Within revPBE+D3, β-brass (ZnCu) in Pm-3m, #221 is found to have a lattice constant a of 2.885 Å. As measured, ZnCu (Pm-3m) has a = 2.95 Å (β' (β-brass), CsCl type, 298 K). ilmenite sodium bismuthate was studied in r2SCAN+D4, where its lattice constant a equals 5.575 Å and its lattice constant c equals 15.762 Å. As measured, it has a = 5.567, c = 15.989 Å (diffraction). trigonal selenium was studied in revPBE+D3, where its lattice constant a equals 3.965 Å and its lattice constant c equals 5.146 Å. Experiment gives Se (P3221) a = 4.364, c = 4.959 Å (grey, hexagonal (A8), 293 K). monoclinic thallium(I) telluride in C2/c, #15 was studied in revPBE+D3, where its lattice constant a equals 15.709 Å, its lattice constant b equals 8.955 Å, its lattice constant c equals 31.161 Å and its cell angle β equals 100.78 degrees. Within DFT (r2SCAN), monoclinic KSb in P2_1/c, #14 is found to have a lattice constant a of 7.229 Å, a lattice constant b of 6.991 Å, a lattice constant c of 13.477 Å and a cell angle β of 115.01 degrees. Experiment gives it a = 7.156, b = 6.917, c = 13.355 Å (diffraction, on the paper's own axes). Within r2SCAN+U, perovskite samarium chromite is found to have a lattice constant a of 5.534 Å, a lattice constant b of 7.648 Å and a lattice constant c of 5.350 Å. In experiments on it, a = 5.488, b = 7.626, c = 5.354 Å (powder, X-ray diffraction, on the paper's own axes). orthorhombic PbVO5SeF in Pbca, #61 was studied in HSE06+D3, where its lattice constant a equals 8.059 Å, its lattice constant b equals 12.917 Å and its lattice constant c equals 9.779 Å. As measured, it has a = 8.147, b = 13.026, c = 9.812 Å (293 K, diffraction, on the paper's own axes). Ag2MoO4 in Fd-3m was studied in DFT (PBE), where its lattice constant a equals 9.431 Å. Experimentally, it has a = 9.26 Å (spinel).